Computed values

Compound & Space group & System & Theory & Result & experiment \\
\hline
YAgO2 & P63/mmc & Cd substituting for Ag, under +1.2% of biaxial strain in the (0001) plane (on the ordered crystal's own axes), 1 in 8 & DFT (PBE) & unit-cell parameter a 3.574 Å; lattice parameter c 12.48 Å; ⟨d$_{NN}$⟩ (dopant site, 2-fold coordination) 2.195 Å; change in average atomic volume 0.947 % & - \\
Ge & - & P$_{Ge}$ defect, 1.85% P doping & DFT (PBE) & unit-cell parameter a 5.768 Å; ⟨d$_{NN}$⟩ (dopant site, 4-fold coordination) 2.472 Å; change in average atomic volume 0.387 % & - \\
Ti4Nb3Al9 & P4/mmm & - & DFT (r2SCAN) & unit-cell parameter a 5.625 Å; lattice parameter c 8.182 Å & a = 5.607, c = 8.27 Å (X-ray diffraction) \\
SnS$_{2}$ & Fd$\bar{3}$m & - & DFT (PBEsol) & unit-cell parameter a 10.35 Å; D$_{calc}$ 4.376 g/cm3; mean nearest-neighbour (NN) spacing 2.572 Å; shortest interatomic distance 2.572 Å & SnS2 (P-3m1): density = 4.5 g/cm³ (288 to 298 K) \\
InGa2AlAs4 & R3m & - & DFT (PBE) & unit-cell parameter a 4.140 Å; lattice parameter c 40.65 Å; D$_{calc}$ 4.797 g/cm3; mean nearest-neighbour (NN) spacing 2.506 Å; shortest interatomic distance 2.478 Å & - \\
In$_{2}$GaPAs$_{2}$ & P3m1 & Si$_{In}$ defect (next to 3 As and 1 P), site fraction 1/8 & DFT (PBE) & unit-cell parameter a 4.203 Å; lattice parameter c 10.27 Å; ⟨d$_{NN}$⟩ (dopant site, 4-fold coordination) 2.400 Å; change in average atomic volume -1.722 % & - \\
trirutile CoTa$_{2}$O$_{6}$ & - & - & DFT (r2SCAN) & unit-cell parameter a 4.749 Å; lattice parameter c 9.137 Å & a = 4.738, c = 9.176 Å (295 K, neutron powder diffraction) \\
NiWO$_{4}$ & P2/c & Cr$_{Ni}$ defect, site fraction 1/4 & DFT (PBE) & unit-cell parameter a 4.616 Å; lattice parameter b 5.695 Å; lattice parameter c 4.975 Å; ⟨d$_{NN}$⟩ (dopant site, 6-fold coordination) 2.003 Å; change in average atomic volume -0.077 % & - \\
ordered Ge$_{2.5}$Si$_{1.5}$C & Cm & Sb$_{Ge}$ defect (site 1 of 5), 20% Sb doping & DFT (r2SCAN) & unit-cell parameter a 19.54 Å; lattice parameter b 3.764 Å; lattice parameter c 5.030 Å; ⟨d$_{NN}$⟩ (dopant site, 4-fold coordination) 2.626 Å; change in average atomic volume 5.203 % & - \\
ordered Ge$_{1.5}$Si$_{1.5}$N$_{4}$ & Imm2 & - & DFT (PBE) & unit-cell parameter a 5.679 Å; lattice parameter b 5.703 Å; lattice parameter c 8.051 Å & - \\
LiNbO3-type ZnGeO$_{3}$ & - & - & DFT (PBEsol) & unit-cell parameter a 5.031 Å; lattice parameter c 13.08 Å; D$_{calc}$ 6.463 g/cm3; mean nearest-neighbour (NN) spacing 1.899 Å; shortest interatomic distance 1.880 Å & - \\
GeBiSbTe4 & P2/m & - & rev-vdW-DF2 & unit-cell parameter a 7.499 Å; lattice parameter b 4.324 Å; lattice parameter c 13.98 Å; D$_{calc}$ 6.804 g/cm3; mean nearest-neighbour (NN) spacing 3.016 Å; conventional-cell β 100.2 deg & - \\